formula; space group; case; measured; method; remark; result
Ru₂Rh₃CoAl₆; Pmmm, No. 47; -; -; MACE-MPA-0 (machine-learned potential); -; lowest zone-centre optic mode frequency (negative when imaginary) 91.86 cm⁻¹
Ga3Al3PAs5; P3m1; -; -; LDA; -; calculated energy gap 1.03 eV
TaNb₂ReS₈; P2/m, No. 10; -; -; r2SCAN+D3(BJ); -; average distance from the Nb site to its 6 nearest neighbors 2.463 Å
CoNi₂Fe₃; P3m1, No. 156; -; -; EAM (force field); -; "arithmetic mean of the Voigt and Reuss shear moduli 49.50 GPa; polycrystalline Young's modulus (Hill) 133.8 GPa"
CuSn₃O₄; P4mm, No. 99; biaxially strained by +2% in the (001) plane; -; rev-vdW-DF2; -; volume per atom 17.0 Å³/atom
CaBeO₄; P2₁/c, No. 14; -; -; MACE-MPA-0+D3(BJ) (machine-learned potential); -; heat of formation -1.73 eV/atom
FePTe₃; -; freestanding sheet, uniaxial strain εyy = +2%, y in-plane and ⊥ shortest lattice vector; -; PBEsol; -; valence band maximum below the vacuum level 4.75 eV
TiNbCN; R3m, No. 160; keeping the ZrNbCN lattice; -; PBEsol; -; "near-Fermi-level density of states (DOS, window half-width ≈ 0.2 eV) 0.400 states/eV per atom; average Fermi velocity 5.492 10⁵ m/s; intraband plasma frequency ωp (isotropic average) 5.816 eV; bare in-plane plasma frequency ωp,ab 6.402 eV; c-axis unscreened plasma energy 4.419 eV; ρ × λ (directional average) 9.143 10⁻¹⁶ Ω m²"
PdNb₂S₆; C2/m, No. 12; -; -; rev-vdW-DF2; -; heat of formation -0.98 eV/atom
TaNb₂C₃; Amm2, No. 38; -; -; PBE; -; calculated energy gap 0.00 eV
ZrWS₄; P6̄m2, No. 187; biaxially strained by +1% in the (0001) plane; -; GFN1-xTB (tight binding); doubtful: it relaxed to a cell whose proportions differ from the given one's by over 8%; "near-Fermi-level density of states (DOS, window half-width ≈ 0.2 eV) 0.191 states/eV per atom; E_strain 2.235 meV per atom; mean in-plane stress σ∥ (positive = tensile) 1.858 GPa"
Zr2CrB2; P4/mbm; +1% biaxial strain in the (001) plane; -; PBE; not the ground state; "unit cell dimension a 6.270 Å; length of lattice vector c 3.388 Å; crystallographic density Dx 6.385 g cm⁻³; average nearest-neighbour interatomic distance 2.254 Å; shortest Zr nearest-neighbour distance 2.527 Å; distance from zirconium to the furthest atom in its first coordination sphere 2.849 Å"
příbramite (CuSbSe₂); -; -; -; B3LYP; -; calculated minimum vertical band gap 1.884 eV
rutile VO2; P42/mnm; -; -; PBEsol; -; "near-Fermi-level density of states (DOS, window half-width ≈ 0.2 eV) 0.522 states/eV per atom; DOS spin polarization near EF 93.39 %; highest spin magnetic moment among all atomic sites 0.834 μB"
AuAlSb4O12; P2/m; -1.6% biaxial strain in the (010) plane; -; PBE; -; volume per atom 12.2 Å³/atom
YFe3GaBi; P-6m2; -; -; PBE; not the ground state; calculated energy gap 0.00 eV
FeCoPtNi; Pmmm, No. 47; -; Fe0.25Co0.25Ni0.25Pt0.25 (alloy, Fm-3m): saturation moment per atom = 1.464 μB (magnetization isotherm at 50 K); r2SCAN; -; net magnetic moment μ 1.48 Bohr magnetons per atom
CdSiO₃; Cm, No. 8; -; CdSiO3 (phase not stated): formation enthalpy = -2.465 eV/atom (298 K); SevenNet-0 (machine-learned potential); -; heat of formation -1.87 eV/atom
In2GaAlS5O; Cm; -; -; r2SCAN; -; electron effective mass m* 0.19 m_0
BaPdNiAs2; I-4m2; +1% biaxial strain in the (110) plane; -; PBEsol; -; "near-Fermi-level density of states (DOS, window half-width ≈ 0.2 eV) 0.711 states/eV per atom; E_strain 0.741 meV per atom; mean in-plane stress σ∥ (positive = tensile) 0.585 GPa"
AuHg₃; Pm3̄m, No. 221; -; -; PBE; doubtful: the cell is unstable against strain in DFT; "elastic stiffness constant C11 49.74 GPa; elastic stiffness constant C12 45.54 GPa; elastic stiffness constant C44 -18.22 GPa"
TiNb₅W₂C₄; Pm, No. 6; -; -; PET-MAD-S 1.6 (machine-learned potential); -; heat of formation -0.52 eV/atom
Fe3AlH; Pm-3m; -; -; LDA; doubtful: it includes the strain energy of another functional's geometry; heat of formation -0.24 eV/atom
TiSiN2O; Cc; -; -; PBEsol; doubtful: it includes the strain energy of another functional's geometry; heat of formation -1.72 eV/atom